First-principles data

cadmium telluride(110), thickness t = 4.7 Å by LAK -> electron affinity 3.31 eV; vs expt.: CdTe (cubic, F-43m): electron affinity = 4.28 eV
alpha-germanium monoselenide, free-standing 2D crystal, thickness 1 layer by LDA -> electron affinity 3.69 eV; vs expt.: GeSe (Pnma): electron affinity = 4.27 eV (ionisation energy less the band gap)
1T-Sc2CCl2 [P-3m1], sheet, 3 layers by rVV10 -> electron affinity 5.23 eV
Sc₂GaN₃(110) [I4/mmm], thickness t = 4.4 Å by PBEsol -> electron affinity 2.65 eV
Al₃P₂As(112̄0) [P3m1], thickness t = 3.9 Å by LDA -> electron affinity 3.94 eV
In₄GaP₅(112̄0) [R3m], thickness t = 6.1 Å by r2SCAN -> electron affinity 4.57 eV
hafnium titanate(010) [P2₁/m], thickness t = 3.6 Å by SCAN (remark: doubtful: the cells may differ in a second way, such as a distortion that only some of them made, so their differences needn't come from the stated change) -> electron affinity 4.05 eV
Sn₂GeSeTe₂(112̄0) [P3m1], thickness t = 4.3 Å by SCAN -> electron affinity 3.84 eV
MgCd₂Zn₃O₆, (101̄0) thin film, ~10 Å slab cut parallel to {11-20} of the hexagonal parent structure, with Ge occupying the outermost Cd sites by r2SCAN -> electron affinity 4.27 eV
HAlO2 [Cmc21], sheet, 1 layer by PBE+D3 -> electron affinity 1.13 eV
cubic gallium(III) nitride(110), thickness t = 11.3 Å by PBE -> electron affinity 4.32 eV; vs expt.: GaN (P63mc): electron affinity = 4.1 eV
cuprous chloride, (110) thin film, thickness ≈ 9 Å, F substituted for the outermost Cl by PBEsol -> electron affinity 4.14 eV